formula & space group & method & volume [Å³ per atom] & measured \\
\hline
ZrNb₂Fe₄Si & R3m & PBEsol & 13.5 & - \\
SrMoSiO₆ & P1̄ & r2SCAN & 15.0 & - \\
Tl₂NpO₆ & Pbcn & r2SCAN & 14.5 & - \\
ZrWC₂ & R3̄m & r2SCAN & 11.5 & - \\
Cu₃InO₃ & P2/c & r2SCAN+rVV10 & 12.8 & - \\
Zr₂GeO₆ & I4₁/a & r2SCAN & 10.8 & - \\
Bi4TeS5 & P21/c & r2SCAN+rVV10 & 27.9 & - \\
CaGeO₃ garnet & - & r2SCAN & 12.1 & CaGeO3 (Pnma): volume = 10.32 Å³/atom (diffraction) \\